{"formula": "CaF2", "sg": "P4_2/mnm, #136", "xc": "DFT-PBEsol", "volume [Å³/atom]": 15.7, "observed": "CaF2 (Fm-3m): volume = 13.59 Å³/atom (298 K, diffraction)"}
{"formula": "cubic quadruple perovskite Mn7LaO12", "xc": "DFT-PBEsol", "volume [Å³/atom]": 10.1}
{"formula": "Al2Ga2Sc3N7", "sg": "R3m, #160", "case": "ε_[11-20] = +2.4%, uniaxial", "xc": "DFT-PBEsol", "volume [Å³/atom]": 10.0}
{"formula": "Al5Ni4Co", "sg": "P3m1, #156", "case": "under an applied pressure of 2 GPa", "xc": "DFT-PBEsol", "volume [Å³/atom]": 12.3}
{"formula": "CuPtNiTi", "sg": "Pmmm, #47", "case": "under an applied pressure of 6 GPa", "xc": "DFT-PBEsol", "volume [Å³/atom]": 12.6}
{"formula": "CaSrNI", "sg": "R3m, #160", "xc": "DFT-r2SCAN", "volume [Å³/atom]": 24.9}
{"formula": "CoVGe", "sg": "I4mm, #107", "xc": "DFT (LDA)", "volume [Å³/atom]": 11.8}
{"formula": "Hf2TiPd2Ni2Bi4", "sg": "Pm", "case": "at 8 GPa", "xc": "DFT-PBEsol", "volume [Å³/atom]": 18.8}
{"formula": "brannerite-type V2ZnO6", "case": "biaxially strained by -3% in the (010) plane", "xc": "PET-MAD-S 1.6 (machine-learned potential)", "volume [Å³/atom]": 10.6, "observed": "unstrained V2ZnO6 (C2): volume = 11.07 Å³/atom (diffraction)"}
{"formula": "HgPb2SeTe2", "sg": "I4/mmm, #139", "xc": "SevenNet-l3i5 (machine-learned potential)", "volume [Å³/atom]": 33.0}
{"formula": "C22H16N2", "sg": "P2_1/c, #14", "case": "under an applied pressure of 1 GPa", "xc": "rVV10", "volume [Å³/atom]": 9.2, "observed": "C22H16N2 (P21/c) at ambient pressure: volume = 10.29 Å³/atom (120 K, diffraction)"}
{"formula": "Ge3S4Te2", "sg": "C2/m, #12", "xc": "r²SCAN+D3(BJ)", "volume [Å³/atom]": 24.3}
{"formula": "BeCaSe2", "sg": "I-42d, #122", "xc": "PET-OMat-S (machine-learned potential)", "volume [Å³/atom]": 22.6}
{"formula": "octahydridosilsesquioxane (Si2O3H2)", "xc": "PET-MAD-S 1.6+D3(BJ) (machine-learned potential)", "volume [Å³/atom]": 12.3, "observed": "volume = 13.20 Å³/atom (diffraction)"}
{"formula": "Mg3STe2", "sg": "Imm2", "xc": "DFT-PBEsol", "volume [Å³/atom]": 29.3}
{"formula": "UFeS3", "sg": "Cmcm", "xc": "DFT-PBEsol", "volume [Å³/atom]": 15.8}